Calculated properties

CdBAsO5 (P3121) by SCAN+rVV10 → computed band gap Eg 2.2 eV
Ba₂TiRuO₆ (P4/mmm), P4/mmm ordering, 33% unlike pairs by HSE06 hybrid DFT → computed band gap Eg 0.0 eV
NaLi₂Rh₃S₆ (R-3), +1.6% strain along the [0001] axis, no transverse cell relaxation by WC → computed band gap Eg 0.8 eV
ScPb₂TaO₆ (P2₁/c) by HSE06 hybrid DFT → computed band gap Eg 3.6 eV
C₇H₈O₂Se (P-1) by HSE06+D3 → computed band gap Eg 3.5 eV
Ag₃P₁₁ (Cm), (001) biaxial strain, ε = -3% by HSE06 hybrid DFT → computed band gap Eg 1.4 eV
K₂Ti₄O₉ (potassium tetratitanate) (C2/m), +2.4% [010] uniaxial strain by DFT (PBEsol) → computed band gap Eg 3.1 eV; vs measured: unstrained K2Ti4O9 (C2/m): band gap 3.54 eV (optical absorption edge)
Fe₆PtPdMn₂ (P4mm) by HSE06 hybrid DFT → computed band gap Eg 0.0 eV
MgPb₃Se₃Te (Pmm2) by B1WC → computed band gap Eg 0.7 eV
ordered Ba₀.₇₅Sr₀.₂₅Mg (P4/mmm) by HSE12s → computed band gap Eg 0.0 eV
BaSrGeAs2 (P21), +1.5% biaxial strain in the (001) plane, other dimensions held by r2SCAN meta-GGA → computed band gap Eg 0.7 eV
CePt₂Zn₃ (P6/mmm) by WC → computed band gap Eg 0.0 eV
Sr₂CaMgCl₈ (Cmmm), ε_biax = +2% in the (100) plane, all other strains zero by HSE06 hybrid DFT → computed band gap Eg 6.1 eV
CaAg₆Ge₂ (P4/mmm), (001) biaxial strain, ε = -2% by SOGGA → computed band gap Eg 0.0 eV
Y₂SnTe₄ (P-1), ordered variant in P-1 by PBE0 → computed band gap Eg 1.8 eV
β-tungsten monoboride (Cmcm), +1.6% [010] uniaxial strain by LAK → computed band gap Eg 0.0 eV; vs measured: unstrained WB (Cmcm): band gap 0 eV (a metal, no gap)
CuAgIrBr6 (R3) by HSE06+D3(BJ) → computed band gap Eg 0.0 eV
CaRhFeAsP (Imm2), applied [010]–[001] shear of +0.75% by HSE06 hybrid DFT → computed band gap Eg 0.0 eV
Pd₂Zn₃ (P-3m1), ε_biax = +3% in the (0001) plane, all other strains zero by HSE06 hybrid DFT → computed band gap Eg 0.0 eV
B4P3As (I-42m), -1% uniaxial strain along [001] by DD-RSH-CAM → computed band gap Eg 1.7 eV
Mo₆C₅ (C2/m), lattice fixed to that of Nb₆C₅ by DFT (PBEsol) → computed band gap Eg 0.0 eV
GaAl6P4As3 (R3m) by BEEF-vdW → computed band gap Eg 1.6 eV
LaPS (Pnma), -1.5% uniaxial strain along [100] by r2SCAN meta-GGA → computed band gap Eg 0.5 eV
Rb₂CuAuCl₂Br₄ (I4/mmm) by DFT (PBEsol) (remark: doubtful: two programs disagree under PBEsol) → computed band gap Eg 0.3 eV
YAgSeTe (R-3m) by r2SCAN0 → computed band gap Eg 3.2 eV
SrTaNO₂ (Ima2) by evGW0@r2SCAN → computed band gap Eg 1.9 eV; vs measured: SrTaNO2 (I4/mcm): band gap 2.1 eV
AlB₅N₆ (P3m1), P = 6 GPa by GFN1-xTB (tight binding) → computed band gap Eg 0.9 eV
Nb₂TiMo (P4/mmm), +1% strain along the [001] axis, no transverse cell relaxation by DFT-LDA → computed band gap Eg 0.0 eV
GeSb₄Se₇ (P-3m1), +1.5% [1-100] uniaxial strain by rev-vdW-DF2 → computed band gap Eg 0.0 eV
Rb₃TaTe₄ (I-43m) by BEEF-vdW → computed band gap Eg 1.4 eV
V2Mn3CoGe2 (R3m) by HSE06 hybrid DFT (remark: doubtful) → computed band gap Eg 0.7 eV
MnAgIn₂Te₄ (I-42m), (001) biaxial strain, ε = -1.5% by HSEsol → computed band gap Eg 0.0 eV